formula & symmetry & case & theory & remark & cell volume per atom [A^3/atom] & observed \\
\hline
Ca$_{3}$Gd$_{2}$In$_{2}$Sb$_{6}$ & #55 & - & PBE+U & - & 30.3 & - \\
BrCsI$_{2}$Pb & #123 & - & PET-OMat-S+D3(BJ) (machine-learned potential) & - & 47.1 & BrCsI2Pb (P21/m): volume = 48.16 Å³/atom (295 K, diffraction) \\
NaCl-type SeY & - & - & AM05 & - & 23.1 & volume = 23.76 Å³/atom (diffraction) \\
diamond cubic Si & - & - & PBE & - & 20.4 & volume = 20.02 Å³/atom (300 K, diffraction) \\
Pb$_{2}$Rh$_{3}$Se$_{2}$ & #166 & - & MACE-MPA-0 (machine-learned potential) & - & 20.6 & - \\
Pd$_{3}$PtSi$_{4}$ & #6 & ε$_{biax}$ = +1.2% in the (010) plane & PBE & - & 15.2 & - \\
ordered Ba$_{0.5}$Ca$_{0.5}$Sb$_{2}$ & #6 & - & PET-OMat-S (machine-learned potential) & - & 33.0 & - \\
GeN$_{2}$Zn & #187 & - & PBE+D3(BJ) & - & 12.9 & GeN2Zn (Pna21): volume = 11.40 Å³/atom (diffraction) \\
ordered Sr$_{0.5}$Ba$_{0.5}$Hf$_{0.5}$Ti$_{0.5}$O$_{3}$ & #123 & - & MACE-MPA-0 (machine-learned potential) & - & 13.6 & - \\
AlLiS$_{2}$ & #156 & - & MACE-MPA-0 (machine-learned potential) & - & 20.1 & - \\
yellow I$_{3}$In & - & ε$_{biax}$ = -3% in the (001) plane & LDA & - & 37.5 & - \\
zincblende MgSe & - & - & PBEsol+D3(BJ) & - & 25.9 & - \\
Al$_{9}$Ir$_{2}$ & #14 & ε_[001] = -1.2%, uniaxial & PET-OMat-S (machine-learned potential) & - & 16.4 & unstrained Al9Ir2 (P21/c): volume = 16.23 Å³/atom (diffraction) \\
ordered Sn$_{0.3}$Ge$_{0.4}$Si$_{0.3}$ & #8 & ε$_{biax}$ = -2% in the (001) plane & LDA & - & 23.3 & - \\
Au$_{2}$In$_{3}$Sn & #160 & - & PET-OMAD-S (machine-learned potential) & - & 23.6 & - \\
CoGePt$_{3}$Si$_{3}$ & #6 & ε$_{biax}$ = -1.5% in the (001) plane & r2SCAN & - & 14.2 & - \\
O$_{3}$Sc$_{2}$ & #167 & - & LDA & - & 11.2 & O3Sc2 (Ia-3): volume = 11.92 Å³/atom (diffraction) \\
VWCN & R3m & -2% uniaxial strain along [0001] & SevenNet-0 (machine-learned potential) & - & 9.8 & - \\
ordered SnS$_{1.6}$Se$_{0.4}$ & #164 & P$\bar{3}$m1 site ordering, fraction of unlike pairs = 20% & MACE-MPA-0+D3(BJ) (machine-learned potential) & - & 23.0 & - \\
ordered GaP$_{0.625}$As$_{0.375}$ & #6 & ε$_{biax}$ = +1% in the (100) plane & PET-OMat-S (machine-learned potential) & - & 22.3 & - \\
ordered NaTa$_{0.5}$Nb$_{0.5}$O$_{3}$ & #146 & - & PET-OMAD-S (machine-learned potential) & - & 11.9 & - \\
CMoTi & #156 & - & TPSS & - & 12.5 & - \\
trigonal Se & P3121 & - & PBE+D3+SOC & doubtful: it relaxed to a cell whose proportions differ from the given one's by over 8% & 26.0 & volume = 27.26 Å³/atom (diffraction) \\
As$_{2}$LuPZn$_{3}$ & #187 & - & PET-OMAD-S (machine-learned potential) & - & 24.5 & - \\
ordered Ga$_{0.75}$Al$_{0.25}$As & #156 & ε_[0001] = +2.4%, uniaxial & r2SCAN & - & 23.2 & - \\
NiSi$_{4}$Zr & #166 & - & MACE-MPA-0 (machine-learned potential) & - & 15.8 & - \\
wurtzite Si$_{0.5}$Ge$_{0.5}$ & - & - & SevenNet-0 (machine-learned potential) & - & 22.1 & - \\
Co$_{2}$InSb & #187 & - & SevenNet-0 (machine-learned potential) & doubtful: it relaxed to a cell whose proportions differ from the given one's by over 8% & 17.2 & - \\
ordered AlAs$_{0.5}$Sb$_{0.5}$ & #160 & ε$_{biax}$ = +0.5% in the (0001) plane & PBEsol & - & 26.2 & - \\
CK$_{6}$Se & #166 & - & PBEsol & - & 43.2 & - \\
RuPdGe & P4/nmm & -1.5% biaxial strain in the (001) plane & PET-OMat-S (machine-learned potential) & - & 15.4 & - \\
21R-SiC & R3m & +1.5% uniaxial strain along [1-100] & Tersoff (force field) & - & 10.2 & unstrained SiC (P3m1): volume = 10.34 Å³/atom (diffraction) \\